MnC₆O₂N₆H₈ in C2/m, #12; HSE06; calculated energy band gap: 5.13 eV
cesium barium oxide (Cs₂Ba₂O₃) in P2₁/c, #14; HSE06; calculated energy band gap: 2.91 eV
calcium phosphide (Ca₅P₈) in C2/m, #12; HSE06; calculated energy band gap: 1.86 eV
Si₃As₄ in P-43m, #215; HSE06; calculated energy band gap: 0.89 eV
barium gallium oxide (Ba₅Ga₆O₁₄) in Cmc2₁, #36; HSE06; calculated energy band gap: 4.62 eV
β-Nb₂N in P-31m, #162; r2SCAN; calculated energy band gap: 0.00 eV; vs experimental value: Nb2N (hexagonal, P63/mmc): band gap 0 eV (a metal, no gap)
β-Li₃BN₂; r2SCAN; calculated energy band gap: 4.00 eV
Sr2Ta2O7 in P21/c; G0W0 with spin-orbit coupling; calculated energy band gap: 5.15 eV; vs experimental value: Sr2Ta2O7 (Cmcm): band gap 4.6 eV